{"compound": "zinc metasilicate", "space_group": "R32", "system": "ε_biax = +1% in the (0001) plane", "method": "PBE", "volume per atom [Å3/atom]": 9.3, "measured": "unstrained ZnSiO3 (C2/c): volume = 11.05 Å³/atom (diffraction)"}
{"compound": "VSn2AlO8", "space_group": "I-4", "method": "PBE", "calculated min. direct gap [eV]": 1.469}
{"compound": "TiFe2PbO6", "space_group": "R3", "method": "MACE-MPA-0 (machine-learned potential)", "compression modulus [GPa]": 155}
{"compound": "ordered BaZr0.5Ti0.5O3", "space_group": "Fm-3m", "method": "PBE", "density ρ [g/cc]": 6.048, "mean nearest-neighbour distance [angstrom]": 2.197, "length of lattice vector a [angstrom]": 8.242, "shortest Ti nearest-neighbor distance [angstrom]": 2.003}
{"compound": "ordered LiCl0.75Br0.25", "space_group": "C2/m", "system": "+2.4% biaxial strain parallel to (010), zero out-of-plane strain", "method": "PBEsol", "mean nearest-neighbour distance [angstrom]": 2.563, "min. Li–1NN distance [angstrom]": 2.534, "longest center-to-vertex distance in the Li coordination polyhedron [angstrom]": 2.712}
{"compound": "BaCaZr2O6", "space_group": "P4/mmm", "system": "at 3 GPa", "method": "PBE", "change in cell volume [%]": -1.881}
{"compound": "Cd2CaS3", "space_group": "Cmmm", "method": "WC", "volume per atom [Å3/atom]": 23.7}
{"compound": "ordered Ge0.25Si0.75", "space_group": "Pmma", "method": "SCAN", "calculated energy band gap [eV]": 0.68}
{"compound": "K2NiF4-type MoSr2O4", "system": "under 12 GPa", "method": "PBE", "mean density of states in a window of roughly ±0.2 eV centred on E_F [states/eV per atom]": 0.316}
{"compound": "α-cesium fluorosulfinate", "system": "ε_biax = -1% in the (001) plane", "method": "PBE0@PBE", "calculated energy band gap [eV]": 7.02}
{"compound": "Ni4Pt3PdSi8", "space_group": "Pm", "method": "PBEsol", "formation enthalpy [eV per atom]": -0.64}
{"compound": "scandium orthotantalate", "space_group": "C2/c", "method": "MACE-MPA-0+D3(BJ) (machine-learned potential)", "relative total energy (P-4m2 phase taken as zero) [meV atom⁻¹]": -77.99}
{"compound": "NiAgLa", "space_group": "P-6m2", "method": "vdW-DF", "remark": "without LO-TO splitting", "highest Γ-point phonon frequency [cm-1]": 180}
{"compound": "tetrataenite (FeNi)", "system": "relaxed from Cmmm", "method": "MEAM (force field)", "volume per atom [Å3/atom]": 11.5, "measured": "volume = 11.49 Å³/atom (diffraction)"}
{"compound": "HfSiC2", "space_group": "R3m", "system": "+0.5% [1-100] uniaxial strain", "method": "r²SCAN", "remark": "doubtful", "direction-averaged hole mass m_h (harmonic mean) [m0]": 1.095}
{"compound": "Al5InN6", "space_group": "Cm", "method": "PBE", "remark": "doubtful", "direction-averaged hole mass m_h (harmonic mean) [m0]": 1.295}